Computed values

At the WC level, B2Co3Lu (P6/mmm) shows a theoretical band gap of 0.00 eV. Experimentally, it has a band gap of 0 eV (a metal, no gap).
According to SevenNet-l3i5 (machine-learned potential), MgZnTe2 (P3m1) has a volume of 32.2 Å³/atom.
According to MACE-MPA-0 (machine-learned potential), Ca2ZrTiO6 (P4/mmm) has a shear modulus (Hill average) of 85.80 GPa, a Young's modulus (Hill average) of 220.2 GPa, an elastic constant C11 of 280.6 GPa, an elastic constant C12 of 139.9 GPa, an elastic constant C13 of 89.26 GPa and an elastic constant C33 of 322.9 GPa.
At the DFT-PBE level, GaInAsSb (Pmm2) (+1% uniaxial strain along [010]) shows a lattice constant a of 4.360 Å, a lattice constant b of 4.443 Å, a lattice constant c of 6.198 Å, a density of 5.273 g/cm³, a mean distance to the nearest neighbour of 2.631 Å and a shortest distance from Ga to its first shell of neighbours of 2.569 Å.
According to vdW-DF, C2HfTa (P-4m2) has an elastic constant C13 of 147.6 GPa, an elastic constant C33 of 262.8 GPa, an elastic constant C44 of 76.87 GPa, a Poisson's ratio (Hill average) of 0.335, a longitudinal speed of sound in a polycrystal of 5.158 km/s and a transverse speed of sound in a polycrystal of 2.567 km/s.
According to DFT-PBE, cesium copper tribromide (C2221) (remark: doubtful: it includes the strain energy of another functional's geometry) has a formation energy of -1.01 eV/atom.
According to DFT-PBEsol, HfO7Sr3Ti (I4mm) (under uniaxial strain of -1.5% in the [001] direction) has a theoretical smallest direct gap of 2.079 eV.
At the DFT-PBE level, AlCu5Fe2 (Pbam) shows a volume of 12.3 Å³/atom.
At the HSE03 level, HgCd2SeTe2 (I-4m2) shows a theoretical smallest direct gap of 0.489 eV.
According to DFT-r2SCAN, Ge4HfSnO8 (P2/m) has a density of 5.884 g/cm³, a mean distance to the nearest neighbour of 1.989 Å, a lattice constant a of 7.122 Å, a lattice constant b of 3.122 Å, a lattice constant c of 9.083 Å and a β of the conventional cell of 90.03 °.
At the MACE-MPA-0 (machine-learned potential) level, HfTa3C2N2 (P3m1) shows a volume of 11.4 Å³/atom.
At the revTPSS level, tantalum arsenide (P-6m2) shows a formation energy of -0.62 eV/atom.
According to revTPSS, BiLiO6SnTi (R3) has a hole mass (harmonic mean over directions) of 2.208 m_e.
At the DFT-r2SCAN level, Cd2STe (P3m1) shows a theoretical band gap of 0.47 eV.
At the DFT-r2SCAN level, SMoO6 (P4/mbm) shows a volume of 10.7 Å³/atom. When SMoO6 (C2/c) is measured, the volume is 14.08 Å³/atom (153 K, diffraction).
At the GFN1-xTB (tight binding) level, Si2Sn (I-4m2) (+1.6% (110) biaxial strain) shows a lowest optical phonon at the zone centre (negative if imaginary) of 39.45 cm⁻¹.
According to DFT-PBEsol, CrB-type CaSi (Cmcm) (at 2 GPa) has a longest distance from Si to its first shell of neighbours of 2.413 Å and a change in volume of -3.256 %.
According to DFT (LDA), a 2D sheet of chromium ditelluride (-0.8% uniaxial strain along the shortest lattice vector) has a density of states within about 0.2 eV of the Fermi level of 0.628 states/eV per atom, a spin polarisation near the Fermi level of 71.58 %, a largest spin moment on one atom of 2.946 μB, an energy relative to the unstrained cell of 0.353 meV/atom and a uniaxial stress, positive in tension of -0.345 N/m.
According to WC, a 2D sheet of germanium monoxide has an ionization energy of 5.58 eV.
According to DFT-PBE, KNbO2S (P4mm) (+4.5% biaxial strain in the (001) plane, other dimensions held) has a mean distance to the nearest neighbour of 2.260 Å, a shortest distance from K to its first shell of neighbours of 2.896 Å and a longest distance from K to its first shell of neighbours of 3.294 Å.
According to DFT-PBEsol, CGe2Si (P-4m2) has a density of states within about 0.2 eV of the Fermi level of 0.074 states/eV per atom.
At the DFT (LDA) level, O8TiZr3 (Amm2) (remark: doubtful: it includes the strain energy of another functional's geometry) shows a formation energy of -3.70 eV/atom.
At the DFT (LDA) level, Al2CdO6Sn (P-6m2) shows a lowest optical phonon at the zone centre (negative if imaginary) of -235.9 cm⁻¹.
At the SevenNet-l3i5 (machine-learned potential) level, CoIrNi2Si8 (P2/m) shows a volume of 13.7 Å³/atom.